Calculated properties

Calculations on Cs2Mn3Se4 [Ibam, No. 72] with r²SCAN+rVV10 yield a share of Se p in the valence edge of 61 %.

With HSE, we obtain for potassium metaaluminate [Ima2, No. 46] a theoretical least direct gap of 5.47 eV, a density of 2.80 g/cm³ and an energy above competing phases of 11 meV/atom.

With HSE, we obtain for AuPO3 [Ima2] a net magnetic moment of 0.0 μB per atom.

Calculations on URhSi [P-62m, No. 189] with r²SCAN yield a formation energy of -0.7 eV per atom.

With r²SCAN, we obtain for Gd2S3-type scandium sesquioxide [Pnma, No. 62] a net magnetic moment of 0.0 μB per atom.

Experiment gives B2O3 (amorphous, glass) a shear modulus of 6.55 GPa (298 K) and a Young's modulus of 17.4 GPa (ultrasonic). Calculations on diboron trioxide [C2, No. 5] with r²SCAN+rVV10 yield a shear modulus of 47 GPa and a Young's modulus of 109 GPa.

Calculations on Rb2TcCl6 [Fm-3m] with HSE yield a theoretical band gap of 3.1 eV.

With r²SCAN+U, we obtain for tungsten(III) fluoride [R-3, No. 148] a largest atomic moment of 1.52 μB and a magnetisation of 0.00 T.

Calculations on Ca2Mn2O5 [Pbam, No. 55] with r²SCAN+U yield a theoretical least direct gap of 2.21 eV.

Calculations on CsAg3O4 [P4/mmm, No. 123] (treated as non-magnetic) with r²SCAN yield a shear modulus of 17 GPa and a Young's modulus of 44 GPa.

With r²SCAN, we obtain for YRu3P2 [P6/mmm, No. 191] a net magnetic moment of 0.0 μB per atom.

Calculations on Ra2SnBr3Cl3 [P212121, No. 19] with HSEsol yield a theoretical band gap of 4.4 eV.

With r²SCAN+U+rVV10, we obtain for InF [P4/nmm] (no spin) a density of 6.03 g/cm³ and a states at Fermi level of 0.076 per eV per atom.

Calculations on Na2LiBe3As3 [R3m] with r²SCAN+rVV10 yield a formation energy of -0.5 eV per atom.

Calculations on CaPt(BO3)2 [R-3] with r²SCAN+rVV10 yield a density of 5.57 g/cm³, an energy above competing phases of 14 meV/atom and a cohesive energy of 6.07 eV/atom.

Calculations on YScSi2 [Amm2, No. 38] with r²SCAN yield a formation energy of -0.9 eV per atom.

Calculations on WCoSi [Cmcm, No. 63] with r²SCAN+rVV10 yield a volume of 12 Å³ per atom.

With r²SCAN, we obtain for TaRhPt [Imm2, No. 44] a shear modulus of 90.5 GPa and a Young's modulus of 244 GPa.

With r²SCAN, we obtain for MgZn8P6 [C2/m, No. 12] (treated as non-magnetic) a formation energy of -0.3 eV per atom.

With HSE, we obtain for PtTeI8 [P2] a theoretical band gap of 1.4 eV.

When PbI2 (P3m1) is measured, the volume is 41.84 Å³/atom (diffraction). With GGA-PBE, we obtain for plumbous iodide [P3m1, No. 156] a volume of 50 Å³ per atom.

With r²SCAN+rVV10, we obtain for Ga3RhO6 [R3, No. 146] a net magnetic moment of 0.0 μB per atom.

Calculations on CaHf(BO3)2 [P63/m, No. 176] with HSE yield a theoretical band gap of 6.9 eV.

Calculations on Cd3BeS4 [I-42m, No. 121] with r²SCANh yield a formation energy of -0.9 eV per atom.